First-principles data

intermetallic TiAl$_3$ [Cmmm] / r²SCAN / mean atomic volume 16 A^3/atom
zinc-blende AsGa [F$\bar{4}$3m], -3% uniaxial strain parallel to [111] / PBE+D3(BJ) / mean atomic volume 23 A^3/atom [measured: unstrained AsGa (F-43m): volume = 22.59 Å³/atom (diffraction)]
mercury telluride HgTe [P6$_4$22] / GGA-PBEsol / mean atomic volume 31 A^3/atom [measured: HgTe (F-43m): volume = 33.70 Å³/atom (diffraction)]
As$_2$Ga$_3$Sb [Imm2] / rev-vdW-DF2 / mean atomic volume 26 A^3/atom
potassium tantalum niobium oxide K$_2$TaNbO$_6$ [P4mm], -1.5% uniaxial strain parallel to [100] / GGA-PBE / mean atomic volume 13 A^3/atom
zinc-blende GaN / DFT-LDA / mean atomic volume 12 A^3/atom [measured: GaN (P63mc): volume = 11.52 Å³/atom (diffraction)]
alpha-quartz GeO2 [P3221] / GGA-PBE / mean atomic volume 14 A^3/atom [measured: volume = 13.53 Å³/atom (diffraction)]
Ge$_2$N$_4$Si [P2$_1$/m], biaxial ε$_∥$ = +0.75%, (001) plane / SevenNet-l3i5 (machine-learned potential) / mean atomic volume 12 A^3/atom
indium aluminum gallium nitride In$_3$AlGa$_2$N$_6$ [P31m] / GFN1-xTB (tight binding) / mean atomic volume 15 A^3/atom
bismuth scandium aluminum oxide BiScAl$_2$O$_6$ [I$\bar{4}$2m], at 4 GPa / GGA-PBE / mean atomic volume 10 A^3/atom
CO$_2$ [P6$_2$22] / r²SCAN+D3(BJ)-ATM / mean atomic volume 8 A^3/atom [measured: CO2 (Pa-3): volume = 14.82 Å³/atom (150 K, diffraction)]
marcasite-type RuTe$_2$ [Pnnm], +3.6% uniaxial strain parallel to [100] / GGA-PBE / mean atomic volume 24 A^3/atom [measured: unstrained RuTe2 (Pnnm): volume = 22.66 Å³/atom (diffraction)]